Computed values

A (001) slab of orthorhombic Al3Cu13 (Amm2) was studied in r2SCAN, where its surface energy equals 1.68 J/m².
Within r2SCAN, a (100) slab of orthorhombic MgCa3Se4 (Cmmm) is found to have a surface energy of 0.42 J/m².
monoclinic TaMgLaCaO6 (P21) (temperature: 300) was studied in Boltzmann equation in r²SCAN, where its mean lattice thermal conductivity at 300 K by the Boltzmann equation in r2SCAN equals 3.64 W/(m K), its lattice thermal conductivity in r2SCAN at 300 K in the worst direction equals 3.44 W/(m K), its ratio of the lattice thermal conductivity in r2SCAN at 300 K in the best direction to that in the worst equals 1.17, its mean width of the phonons, as a share of their frequency, in r2SCAN at 300 K equals 2.5 % and its share of the lattice thermal conductivity that is tunnelling between modes at 300 K by the Boltzmann equation in r2SCAN equals 12.43 %.
hexagonal Zr7Hf (P-6m2) was studied in r²SCAN, quasi-harmonic to first order, where its mean linear thermal expansion at 300 K by r2SCAN equals 6.5 10⁻⁶/K, its mean linear thermal expansion from 300 to 1000 K by r2SCAN equals 6.8 10⁻⁶/K, its mean Grüneisen parameter at 300 K by r2SCAN equals 1.07 and its thermal pressure coefficient at 300 K by r2SCAN equals 1.88 MPa/K.
cubic Mo2MgO4 (Fd-3m) was studied in r²SCANh, where its formation energy equals -2.13 eV per atom.
Within r2SCAN, a (001) slab of monoclinic ZnHf3Si3 (C2/m) is found to have a surface energy of 1.52 J/m².
Within r2SCAN, rhombohedral InBiS2 (R-3m) is found to have a bulk modulus of 40 GPa.
orthorhombic CdCu2SiS4 (Pmn21) was studied in r2SCAN, where its density equals 4.30 g/cm³, its energy above competing phases equals -17 meV/atom and its cohesive energy equals 3.81 eV/atom. Measurements on CdCu2SiS4 (Pmn21) find a density of 4.258 g/cm³ (wurtz-stannite, 300 K, X-ray).
Within r²SCAN with the gap of HSE06, with independent particles, monoclinic Sc2GeO5 (C2/c) is found to have a film's extinction coefficient k at 365 nm of 0.00 and a film's refractive index n at 365 nm of 1.93.
A (11-20) slab of rhombohedral BiSn2Ga (R3m) was studied in r2SCAN, where its surface energy equals 0.55 J/m².
monoclinic WCaN3 (C2/m) was studied in r2SCAN, where its net magnetic moment equals 0.00 μB per atom.
Within r2SCAN, stannite copper zinc silicon sulfide is found to have a volume of 17.9 Å³ per atom. When Cu2ZnSiS4 (Pmn21) is measured, the volume is 18.26 Å³/atom (296 K, diffraction).
monoclinic Mg2Na2Si5O13 (C2/m) was studied in DD-r²SCANH, where its calculated band gap equals 8.89 eV.
Ag2CdGeTe2Se2 (C2) was studied in r2SCAN, where its bulk modulus equals 45 GPa.
orthorhombic AlLa2Te (Cmcm) was studied in r2SCAN (remark: the magnetic order is undecided), where its net magnetic moment equals 0.06 μB per atom.
Within r2SCAN, wadsleyite (magnesium orthosilicate) (Imma) is found to have a lattice thermal conductivity in its best direction at 300 K by the Boltzmann equation in r2SCAN of 24.45 W/(m K).
A (10-10) slab of trigonal Fe2TlCl6 (P-31m) was studied in r2SCAN, where its surface energy equals 0.09 J/m².
A (100) slab of tetragonal RbLaSiC4N8 (I-4) was studied in r²SCAN+rVV10, where its surface energy equals 0.77 J/m².
orthorhombic Zn5Cr (Cmmm) was studied in PBEsol, Reuss's bound at 300 K, where its Reuss bulk modulus at 300 K by PBEsol equals 91.0 GPa.
Within HSEsol, BaAg2O2 (I41/amd) is found to have a calculated least direct gap of 3.10 eV and a density of 7.12 g/cm³.
Within r2SCAN, delta-tantalum nitride (Fm-3m) is found to have a shear modulus of 117 GPa and a Young's modulus of 316 GPa. As measured, TaN (ε, P-62m) has a Young's modulus of 575.65 GPa (293 K).
Within Boltzmann equation in r²SCAN, BaLu2O4 (Pnma) is found to have a share of the lattice thermal conductivity that is tunnelling between modes at 300 K by the Boltzmann equation in r2SCAN of 5.60 %, a ratio of the best direction's lattice thermal conductivity to the worst's at 300 K by the Boltzmann equation in r2SCAN of 2.33, a lattice thermal conductivity in its worst direction at 300 K by the Boltzmann equation in r2SCAN of 4.69 W/(m K), a mean width of the phonons, as a share of their frequency, at 300 K by the Boltzmann equation in r2SCAN of 2.10 % and a mean lattice thermal conductivity at 300 K by the Boltzmann equation in r2SCAN of 6.99 W/(m K).
triclinic V4MgO10 (P-1) was studied in r²SCAN+U, quasi-harmonic to first order, where its mean linear thermal expansion at 300 K by r2SCAN+U equals 8.0 10⁻⁶/K, its mean linear thermal expansion from 300 to 1000 K by r2SCAN+U equals 9.5 10⁻⁶/K, its mean Grüneisen parameter at 300 K by r2SCAN+U equals 0.67 and its thermal pressure coefficient at 300 K by r2SCAN+U equals 1.63 MPa/K.
tetragonal Fe5Ge2B (I4/mcm) was studied in r2SCAN (remark: the magnetic order is undecided), where its largest atomic moment equals 2.40 μB, its magnetisation equals 1.43 T, its size of the spin polarisation at Fermi level equals 45 % and its lead of parallel spins over the best other order equals 1 meV per magnetic atom.